DFT results

ZrSi3O8 (No. 5) by DFT (PBEsol) → average volume per atom 17.9 Å^3/atom
Na2ZnPbO4 (I-4m2), at 3 GPa by GLLB-SC → theoretical energy gap 2.17 eV
Cs2SnBr3I3 (No. 42), -2.4% biaxial strain in the (100) plane by DFT (PBE) → total energy per atom referenced to zero strain 1.834 meV per atom, mean biaxial stress (tension positive) -0.293 GPa
MgCr2Si2O8 (No. 165) by PBE+U → theoretical gap between occupied and unoccupied bands at the sampled k-points (may overestimate the band gap, reported as 0 below 0.1 eV) 1.51 eV
CoPd (No. 156), +2.4% uniaxial strain along [0001] by PET-OMat-S (machine-learned potential) → average volume per atom 13.5 Å^3/atom
rock-salt potassium chloride (No. 225) by PBE+D3 → average volume per atom 32.5 Å^3/atom [measured: volume 31.15 Å³/atom (diffraction)]
B2 YRh (No. 221) by r2SCAN meta-GGA → DOS within ~0.2 eV of E_F 0.540 states/eV per atom, average v_F 5.139 10⁵ m/s, arithmetic mean of the Voigt and Reuss shear moduli 36.63 GPa, Young's modulus E in the Hill approximation 99.50 GPa, c11 163.5 GPa, c12 93.76 GPa
NbMo3S7Se (No. 156) by PBE+D3(BJ) → ΔH_f -1.01 eV per atom
WMo (No. 65) by EAM (force field) → bulk modulus K 292 GPa
lithium orthothiophosphate (No. 121), -0.75% biaxial strain in the (110) plane by GLLB-SC (remark: doubtful) → hole effective mass (harmonic mean over directions) 1.564 m0
Sr2ZrPbO6 (No. 123) by WC → CBM effective mass 0.29 m0
B1 silver(I) chloride, -3% biaxial strain in the (110) plane by DFT (PBEsol) → total energy per atom referenced to zero strain 4.498 meV per atom, mean biaxial stress (tension positive) -1.157 GPa
rutile zinc difluoride, +2.4% biaxial strain in the (001) plane, other dimensions held by DFT (PBEsol) → theoretical energy gap 3.32 eV [measured: unstrained ZnF2 (P42/mnm): band gap 7.0 eV]
SnPb2SiGe4 (No. 38), -1.5% biaxial strain in the (010) plane by SevenNet-l3i5 (machine-learned potential) → total energy per atom referenced to zero strain 2.946 meV per atom, mean biaxial stress (tension positive) -1.082 GPa
BiSbO2S2 (No. 65) by r2SCAN meta-GGA → theoretical energy gap 0.00 eV
Nb2O3Se (No. 156) by PBE+D2 → DOS within ~0.2 eV of E_F 1.014 states/eV per atom
Pb5SSe4 (No. 166) by DFT (PBE) → ΔH_f -0.57 eV per atom
Ag2PbGeS4 (Fmm2) by PET-MAD-S 1.6 (machine-learned potential) → average volume per atom 24.1 Å^3/atom
MnFe4Pt2Pd3 (Pm) by DFT (PBEsol) → net magnetization 1.75 μB/atom
ZrSiO4 (Cmmm) by SevenNet-l3i5 (machine-learned potential) → wavenumber of the lowest-lying optical phonon at the Brillouin zone centre (negative if imaginary) 158.0 cm-1
CdZn3S4 (P3m1), -1.2% uniaxial strain along [1-100] by Stillinger-Weber (force field) → average volume per atom 20.9 Å^3/atom
ZrHf2O6 (No. 21) by DFT (PBE) → density 3.996 g/cm³, mean nearest-neighbour distance 1.952 angstrom, cell length a 6.179 angstrom, cell length b 10.76 angstrom, unit-cell edge length c 6.804 angstrom, average Hf-site bond length (4 nearest neighbors) 1.950 angstrom
Sn2ZrTiO6 (No. 99) by PW91 (remark: doubtful: it includes the strain energy of another functional's geometry) → ΔH_f -2.40 eV per atom
Ge4SSe2Te (No. 6), Pm order with 67% unlike pairs by rVV10 → average volume per atom 25.6 Å^3/atom